Simulation summary

- TaPtS₃Se [#156], chlorine-on-sulfur substitution (site 2 of 3), substituted fraction x = 1/12: PBE+D3(BJ) density of states within about 0.4 eV of the Fermi level 0.410 states/eV per atom
- WSSe [R3m], sheet, 3 layers: PBE+D3(BJ) (remark: doubtful) ionization potential 5.59 eV
- LaAlO3 [I4/mcm], (100) surface, 10.8 Å film: HSE06@PBE electron affinity 1.84 eV
- chalcopyrite silver aluminum sulfide, arsenic-on-sulfur substitution, substituted fraction x = 1/16: PBEsol net spin moment of the cell 0.998 μB, largest spin moment on one atom 0.225 μB
- intermetallic FePtPd₂Ni₄ [#99], neutral antisite iron on the nickel sublattice (next to 4 Ni, 4 Pd and 4 Pt), calculated in a cell of 32 atoms: PBEsol density of states within about 0.4 eV of the Fermi level 1.154 states/eV per atom, spin polarisation near the Fermi level -41.84 %, net spin moment of the cell 27.79 μB, largest spin moment on one atom 2.976 μB
- Ir2SbAsS2 [P21], (001) surface, 5.9 Å film: PBEsol calculated smallest direct gap 0.487 eV
- ZrN (zirconium nitride), thin film exposing the (10-10) face, ca. 11 Å thick, outermost nitrogen exchanged for arsenic: WC (remark: doubtful) density of states within about 0.2 eV of the Fermi level 0.403 states/eV per atom
- Pt3SSe5 [Cm]: r2SCAN+D3(BJ) (remark: doubtful: the average over energy may be far from the value at the Fermi level itself, and can even change the other way) density of states within about 0.4 eV of the Fermi level 0.165 states/eV per atom
- ZnSe (zinc selenide), (110) surface, 10.1 Å thick film: HSE06@PBE ionization potential 6.38 eV [measured: ionisation energy 6.82 eV ((110) face, photothreshold)]
- intermetallic PdNi (001) surface [#12], 17.3 Å thick film: r2SCAN net moment 0.59 μB per atom
- mercury manganese telluride (HgMnTe₂) [#115], aluminum-on-mercury substitution, substituted fraction x = 1/8: HSEsol net spin moment of the cell 1 μB, largest spin moment on one atom 4.391 μB
- tantalum tungsten nitride (Ta₂WN₃) [#189], (10-10) surface, 17.9 Å thick film: PBEsol density of states within about 0.2 eV of the Fermi level 0.422 states/eV per atom
- Ga₅P₂As₂Sb (010) surface [#8], 6.0 Å thick film: PBEsol (remark: doubtful: the gap is so narrow that the bands may be crossed or inverted) calculated band gap 0.14 eV
- beta-cobalt (001) surface, 3.5 Å thick film: vdW-DF-cx density of states within about 0.2 eV of the Fermi level 1.312 states/eV per atom, spin polarisation near the Fermi level -73.04 %, largest spin moment on one atom 1.770 μB
- Na2Cu2TeO6 [C2/m], V substituting for Te, 1 in 4: HSE06 net spin moment of the cell 1 μB, largest spin moment on one atom 0.732 μB
- indium gallium aluminum oxide (In₂GaAlO₆) [#8]: PBE+D3 volume 11.9 Å³ per atom
- Cd₂Zn₈S₈TeSe [#6]: Stillinger-Weber (force field) volume 22.0 Å³ per atom
- ordered Al₀.₂₅In₀.₇₅P [#215]: PBEsol energy of formation -0.31 eV per atom
- CdSb2 [Pna21], (100) surface, 22.7 Å film: r2SCAN ionization potential 4.59 eV
- AlB2-type titanium diboride [#191], neutral hydrogen interstitial, calculated in a cell of 24 atoms: r2SCAN largest shift of a host atom 0.035 Å
- wurtzite zinc telluride (11-20) surface, 8.5 Å thick film: HSE06@PBE calculated band gap 2.97 eV [measured: ZnTe (P63mc): optical gap 3.13 eV (nanostructure, 1.5 nm, (11-20) face, UV-Vis absorption)]
- gallium vanadium carbide (GaVC₂) [#156], (11-20) surface, 8.4 Å thick film: PBEsol mean distance to the nearest neighbour 1.869 Å, distance between the film's outermost nuclei 7.390 Å, shortest distance between two atoms 1.403 Å
- ordered Zr₀.₅Hf₀.₅N (110) surface [#123], 9.0 Å thick film: PW91 (remark: doubtful: it includes the strain energy of another functional's geometry) surface energy 1.40 J/m²
- millerite (nickel(II) sulfide) [#160], (11-20) surface, 4.7 Å thick film: PBEsol mean distance to the nearest neighbour 2.185 Å, distance between the film's outermost nuclei 3.312 Å, shortest distance between two atoms 2.183 Å
- cadmium mercury beryllium sulfide (CdHgBe₂S₄) [#156], (11-20) surface, 3.7 Å thick film: PBE+D3(BJ) calculated band gap 2.71 eV
- orthorhombic chromium monoboride: MACE-MPA-0 (machine-learned potential) volume 8.2 Å³ per atom [measured: volume 8.50 Å³/atom (diffraction)]
- ordered W₀.₅Mo₀.₅Si₂ [#3], niobium-on-tungsten substitution (site 2 of 3), substituted fraction x = 1/6: r2SCAN substitution energy -0.88 eV
- Pb₃SSeTe (100) surface [#107], 8.7 Å thick film: PBEsol surface energy 0.24 J/m²
- CsHgSbS3 [Cmc21]: PET-OMat-S (machine-learned potential) volume 31.6 Å³ per atom
- lanthanum titanium oxide (La₃TiO₆) [#189]: r2SCAN lattice constant a 7.299 Å, lattice constant c 4.384 Å, density 4.601 g/cm³, mean distance to the nearest neighbour 2.135 Å, mean distance from Ti to its 3 nearest neighbours 1.881 Å
- lithium aluminum silicide (LiAlSi) [#129]: PBE density of states within about 0.4 eV of the Fermi level 0.159 states/eV per atom
- ordered Sn₀.₂Si₀.₈C [#156], phosphorus-on-carbon substitution (site 3 of 5), substituted fraction x = 1/15: HSEsol calculated widest gap near the Fermi level 1.241 eV, calculated gap between filled and empty levels 0.000 eV